Ba3ZrSn2O9 (space group P-3m1) by PBEsol => calculated density 6.902 g/cm³, average nearest-neighbor distance 2.234 Å, lattice constant a 5.854 Å, c 7.172 Å, mean distance between the tin site and the 6 closest atoms 2.066 Å
cubic KLaHfRuO6 (space group F-43m) by r2SCAN => net magnetization 0.20 μB/atom
monoclinic CoPd2NiGe4 (space group Pm), -1.5% biaxial strain in the (001) plane, other dimensions held by PBE => average DOS within approximately ±0.2 eV of the Fermi level 0.319 states/eV per atom, energy difference ΔE with respect to the unstrained lattice 7.031 meV/atom, average in-plane stress (tensile positive) -5.090 GPa
monoclinic ordered Mg0.25Hg0.25Zn0.5O (space group Cm) by PBEsol => calculated density 6.652 g/cm³, average nearest-neighbor distance 2.002 Å, lattice constant a 12.25 Å, b 3.315 Å, c 5.751 Å, interaxial angle β in the conventional cell 116.3 °
rhombohedral GaP (gallium monophosphide) (space group R-3m) by RPBE => V/N 22.0 Å³ per atom [measured: GaP (F-43m): volume 20.24 Å³/atom (diffraction)]
orthorhombic K2PO3F (dipotassium fluorophosphate) (space group Pnma), -1.2% uniaxial strain along [100] by HSE06@PBE => calculated bandgap 6.51 eV
FeB-type LaSi (space group Pnma) by r2SCAN+rVV10 => average DOS within approximately ±0.2 eV of the Fermi level 0.826 states/eV per atom
cubic Ba2BiNbO6 (space group Fm-3m) by r2SCAN (remark: doubtful: it includes the strain energy of another functional's geometry) => ΔH_f -2.71 eV atom⁻¹
orthorhombic ordered Hf0.5Zr0.5O2 (space group Cmmm), +1.6% uniaxial strain along [001], other dimensions held by PET-OMat-S (machine-learned potential) => energy difference ΔE with respect to the unstrained lattice 4.545 meV/atom, tension-positive uniaxial stress 6.896 GPa
monoclinic Zr2TiGeO8 (space group Cm), +3% biaxial strain in the (100) plane by rigid-ion Morse (force field) => energy difference ΔE with respect to the unstrained lattice 19.93 meV/atom, average in-plane stress (tensile positive) 7.694 GPa
cubic TiTa (space group Pm-3m) by EAM (force field) => relative energy vs. the P-6m2 polymorph -9.84 meV/atom
orthorhombic Rb2Se5 (space group P212121), on the lattice of Cs2Se5 by PBE => average nearest-neighbor distance 2.699 Å, mean first-shell distance ⟨R⟩ for the Rb site 3.874 Å
ScGe2TaO6 (space group Amm2) by PBEsol => ΔH_f -2.35 eV atom⁻¹
orthorhombic ordered Hf0.4Zr0.2Ti0.4N (space group Imm2), +3% biaxial strain in the (001) plane by PW91 => average DOS within approximately ±0.2 eV of the Fermi level 0.387 states/eV per atom
trigonal HfW4NbC6 (space group P3m1) by PBEsol => average DOS within approximately ±0.4 eV of the Fermi level 0.427 states/eV per atom
rhombohedral Pb4HfO6 (space group R-3c) by PBE => directional harmonic mean hole mass ⟨1/m_h*⟩⁻¹ 0.837 m_0
trigonal potassium germanium fluoride by LDA => effective mass of electrons 0.67 m_0
trigonal GaYBN3 (space group P3m1) by PBEsol => directional harmonic mean hole mass ⟨1/m_h*⟩⁻¹ 0.621 m_0
Sn3Ge3N8 (space group R3) by PBE0@PBE => calculated bandgap 2.06 eV
trigonal LuCuNI (space group P3m1) by HSE06 => calculated min. direct gap 2.583 eV
monoclinic LiCo2GaO4 (space group C2/m), +3% biaxial strain in the (001) plane by revPBE (remark: doubtful: the gap is so narrow that the bands may be crossed or inverted) => calculated bandgap 0.08 eV
rock-salt LaTe (space group Fm-3m) by LDA => elastic modulus C44 7.49 GPa, Hill-averaged Poisson ratio 0.339, polycrystalline longitudinal sound velocity 3.815 km/s, transverse sound velocity v_t of the polycrystalline aggregate 1.883 km/s, Debye temperature (elastic) 197.7 K [measured: Debye temperature 175 K (calorimetric, low-temperature specific heat)]
orthorhombic Pb3GeSn2 (space group Imm2) by PBE+D3(BJ) => calculated bandgap 0.00 eV
tetragonal Ba2TiTaO6 (space group P4/mmm) by PBE (remark: doubtful) => largest on-site spin moment 0.173 Bohr magnetons
tetragonal FeSe (iron monoselenide) (space group P4/nmm) by PET-OMat-S (machine-learned potential) (remark: not the ground state; doubtful: it includes the strain energy of another functional's geometry) => ΔH_f -0.27 eV atom⁻¹ [measured: formation enthalpy -75.3 kJ/mol (298 K)]
tetragonal LaNi2Ge2 (space group I4/mmm) by PBEsol => V/N 16.9 Å³ per atom
CuInTe2 (space group R-3m) by PBEsol (remark: without LO-TO splitting) => highest optical phonon frequency at Γ 134 cm-1
tetragonal ordered ZnS0.5Se0.5 (space group P-4m2), +0.75% biaxial strain in the (001) plane by r2SCAN => lattice constant a 3.934 Å, c 5.482 Å, calculated density 4.733 g/cm³, average nearest-neighbor distance 2.377 Å, min. Se–1NN distance 2.439 Å, d_max from Se to its first coordination shell 2.439 Å
rhombohedral ordered PdSe0.75S1.25 (space group R3), -1.6% biaxial strain in the (0001) plane by MS2 => average DOS within approximately ±0.4 eV of the Fermi level 0.582 states/eV per atom
SnSSe, sheet by PBEsol => lattice constant a 3.725 Å, average nearest-neighbor distance 2.626 Å, geometric thickness (center to center of the outermost atoms) 3.062 Å, min. Sn–1NN distance 2.596 Å, d_max from Sn to its first coordination shell 2.686 Å
tetragonal Ca2Au2Pb (space group P4/mbm), -1% uniaxial strain along [110] by PBEsol => average DOS within approximately ±0.2 eV of the Fermi level 0.390 states/eV per atom
cubic AlWMoNi (space group F-43m) by MACE-MPA-0 (machine-learned potential) => polycrystalline longitudinal sound velocity 4.837 km/s, transverse sound velocity v_t of the polycrystalline aggregate 1.910 km/s, Debye temperature (elastic) 266.9 K